## monoclinic Mg2Zn2SeS3 (space group No. 5)
r²SCAN results
average high-frequency dielectric constant: 4.681
directionally averaged long-wavelength refractive index: 2.164

## tetragonal CaCo2SiPb (space group No. 107)
PBEsol results
density of electronic states g(E) within roughly 0.2 eV on either side of the Fermi level: 0.437 states/eV per atom
isotropic shear modulus μ (Hill approximation): 48.24 GPa
E_Hill: 122.1 GPa
elastic stiffness constant C11: 151.4 GPa
elastic stiffness constant C12: 68.66 GPa
elastic stiffness constant C13: 62.53 GPa

## kesterite-type Ag2ZnGeS4
TM results
remark: doubtful: it includes the strain energy of another functional's geometry
E_f: -0.4 eV/atom
experiment: Ag2ZnGeS4 (phase not stated): formation enthalpy -449.2 kJ/mol (298.15 K, from equilibrium with GeS, GeS2 and ZnS, extrapolated from about 500 K, EMF of galvanic cells)

## cubic InSnBi (space group No. 216)
MS-B86bl results
mean atomic volume: 33 Å^3/atom

## tetragonal RbBa2SbO (space group No. 123)
MACE-MPA-0 (machine-learned potential) results
elastic stiffness constant C44: 15.72 GPa
Poisson's ratio (Voigt–Reuss–Hill average): 0.262
longitudinal wave speed c_L in a polycrystal: 3.608 km s⁻¹
S-wave velocity of the polycrystalline material: 2.048 km s⁻¹
elastic-constant Debye temperature T_D: 212.6 K

## tetragonal iron(III) arsenate (space group No. 109)
MS-B86bl results
remark: doubtful
mean atomic volume: 10 Å^3/atom
experiment: FeAsO4 (P21/c): volume 12.36 Å³/atom (diffraction)

## tetragonal LaScCu2O2Te2 (space group No. 99)
MACE-MPA-0 (machine-learned potential) results
min. optical phonon freq. at Γ (imag. as negative): 30.76 cm-1

## RbK2ReO4 (space group I-4), at 10 GPa
r²SCAN results
mean atomic volume: 16 Å^3/atom

## tetragonal Hf2Ni2GaSb (space group No. 122)
HLE17 results
remark: doubtful: the gap is so narrow that the bands may be inverted
conduction-band effective mass: 0.40 m₀

## tetragonal K2NaNbSe4 (space group No. 121)
r²SCAN results
min. optical phonon freq. at Γ (imag. as negative): 62.88 cm-1

## orthorhombic Au4CuSn (space group No. 65)
HSE06 results
calculated VBM–CBM gap: 0.0 eV

## orthorhombic PbHgS2 (space group No. 26)
LDA results
remark: doubtful
m_h* (harmonic average over directions): 0.708 m₀

## K2CuIrH6 (space group P-3m1), +1% biaxial strain in the (0001) plane
r²SCAN results
remark: without LO-TO splitting
highest optical phonon frequency at Γ: 1968 cm-1

## V2Co3Ni (space group Cmmm), at 5 GPa
PBEsol results
density of electronic states g(E) within roughly 0.2 eV on either side of the Fermi level: 1.141 states/eV per atom

## trigonal MgZn2O3 (space group No. 156), under biaxial strain of +1% in the (0001) plane
optB88-vdW results
mean atomic volume: 12 Å^3/atom

## tetragonal RbCoSe2 (space group No. 119)
PBEsol results
remark: doubtful
average Fermi velocity: 3.061 10⁵ m/s